When rock-salt RbBr [Fm-3m] is calculated with r²SCAN, the electron band mass is 0.39 mₑ.
We ran PBE0 on Ge3Si5 [Cm] and found that its theoretical bandgap is 1.8 eV.
Experimentally, CsPbBr3 (Pm-3m) at ambient pressure has a volume of 40.45 Å³/atom (diffraction). When cubic CsPbBr3 (pressure: 2 GPa) is calculated with PBE+D3(BJ), the V/N is 38 A^3/atom.
We ran PET-MAD-S 1.6 (machine-learned potential) on MoWB8 [C2/m] ([001] axis strained uniaxially by -1.2%) and found that its energy relative to the unstrained structure is 2.932 meV/atom and its uniaxial tensile stress (negative in compression) is -9.326 GPa.
Measurements on NiFe (P4/mmm) at ambient pressure find a volume of 11.49 Å³/atom (diffraction). We ran r²SCAN on L10 NiFe [P4/mmm] (at 15 GPa) and found that its V/N is 10 A^3/atom.
We ran PET-OMat-S (machine-learned potential) on LiLu2ZnIn2 [P-6m2] (remark: without LO-TO splitting) and found that its highest-frequency Γ mode without LO–TO splitting is 386 cm^-1.
When LaYAl2O6 [R32] (under biaxial strain of +2% in the (0001) plane) is calculated with GGA-PBE, the directional harmonic mean hole mass ⟨1/mh*⟩⁻¹ is 0.979 mₑ, the energy relative to the unstrained structure is 11.03 meV/atom and the average in-plane stress (σxx + σyy)/2 (tensile > 0) is 8.256 GPa.
When Ga3P2As [P3m1] (same cell size and shape as In3P2As) is calculated with LDA, the lowest ω_opt(Γ) (< 0 if imaginary) is 66.43 cm^-1.